DFT-PBEsol run on rhombohedral MoS2, +1% biaxial strain in the (0001) plane, other dimensions held (remark: doubtful) finished: effective mass of electrons = 0.66 mₑ [experiment: MoS2 (P63/mmc): electron mass 0.85 m_e (approximate, electron-doped surface layer, density of order 1e13 cm-2, ARPES)]
PET-OMAD-S (machine-learned potential) run on cubic Ni4N [#215], +2% biaxial strain in the (001) plane finished: atomic volume = 10 A^3/atom
DFT-PBEsol run on NbN [Fm-3m], on the lattice of ZrN finished: DOS within ~0.2 eV of EF = 0.512 states/eV per atom, mean magnitude of the group velocity on the Fermi surface = 7.954 10⁵ m/s
rigid-ion Morse (force field) run on pyrite-type SnO2 [#205] finished: atomic volume = 11 A^3/atom [experiment: SnO2 (P42/mnm): volume 11.91 Å³/atom (diffraction)]
SevenNet-l3i5 (machine-learned potential) run on monoclinic HgCa2Cd2MgO6 [#8] finished: formation energy per atom = -1.7 eV atom⁻¹
RPBE run on GaSc2N3 [P3m1] finished: atomic volume = 14 A^3/atom
PET-MAD-S 1.6+D3(BJ) (machine-learned potential) run on monoclinic Se3Cl2 [#14], +2.4% uniaxial strain along [100] finished: atomic volume = 27 A^3/atom
rev-vdW-DF2 run on monoclinic Ge4SSe3 [#6] finished: harmonic mean of the directional hole effective masses = 0.480 mₑ